Simulation summary

SevenNet-0 (machine-learned potential) run on SnSe2, sheet, +0.5% biaxial strain in its plane finished: strain energy = 0.364 meV atom⁻¹, average in-plane stress (tensile positive) = 0.266 N/m
PBEsol run on PbTaS2 (#194) finished: ΔE_f = -0.94 eV per atom
PET-OMAD-S (machine-learned potential) run on YAgOSe (R3m), at 12 GPa finished: atomic volume = 15.9 Å³/atom
PET-OMat-S (machine-learned potential) run on Sc2InGaS6 (Cm), +2% biaxial strain in the (001) plane, other dimensions held finished: strain energy = 5.184 meV atom⁻¹, avg. in-plane stress (+ = tension) = 1.780 GPa
PET-OMAD-S (machine-learned potential) run on ordered Pd2Ge0.5Si0.5 (#174) finished: ΔE_f = -0.68 eV per atom
PET-OMat-S (machine-learned potential) run on InBi (R-3m) finished: atomic volume = 30.5 Å³/atom; vs measured: InBi (P4/nmm): volume = 29.88 Å³/atom (diffraction)
revTPSS run on AuCsBr3 (#12) finished: calculated direct gap E_g,dir = 0.678 eV; vs measured: AuCsBr3 (distorted perovskite, I4/mmm): optical gap = 1.6 eV (optical reflectivity)
r²SCAN run on TaScO4 (#30) (remark: without LO-TO splitting) finished: top zone-centre optical mode = 856 cm^-1
rigid-ion Morse (force field) run on Ba2ZrTiO6 (Amm2) (remark: doubtful) finished: atomic volume = 13.8 Å³/atom
PBEsol run on Ba2H3NO6 (P-62m), +2% uniaxial strain along [0001] finished: lowest Γ-point phonon frequency excluding acoustic modes (imaginary reported as negative) = -44.54 cm^-1, average electronic part of the relative permittivity = 2.970, long-wavelength refractive index n_∞ averaged over polarisation directions = 1.724, birefringence Δn (n_e − n_o) = -0.047; vs measured: unstrained Ba2H3NO6 (P-62m): size of the birefringence = 0.08 (at 589.6 nm, retardation in a polarizing microscope)
PBE+D3(BJ) run on 1T-TiSe2 (P-3m1) finished: atomic volume = 20.5 Å³/atom; vs measured: volume = 21.80 Å³/atom (diffraction)
Stillinger-Weber (force field) run on Zn3S2Se (#119), -1% (001) biaxial strain finished: strain energy = 1.310 meV atom⁻¹, avg. in-plane stress (+ = tension) = -1.012 GPa